Computed values

formula  symmetry  theory  orientation-averaged shear modulus G [GPa]  Young's modulus of a randomly oriented polycrystal [GPa]  isotropic Poisson's ratio  C11 [GPa]  C12 [GPa]  C13 [GPa]  lab value
epsilon-iron monosilicide  P213  MS2  176  426  0.212  462  139  139  shear modulus 116.5 GPa (ultrasonic interferometry with synchrotron X-rays), Young's modulus 312 GPa (polycrystal, 273 K, flexural resonance), C11 346.3 GPa (single crystal, 6.5 K, ultrasonic pulse-echo), C12 105.8 GPa (single crystal, 6.5 K, ultrasonic pulse-echo)
skutterudite cobalt triarsenide  -  HSE06+D3  109  260  0.191  308  56.4  56.4  -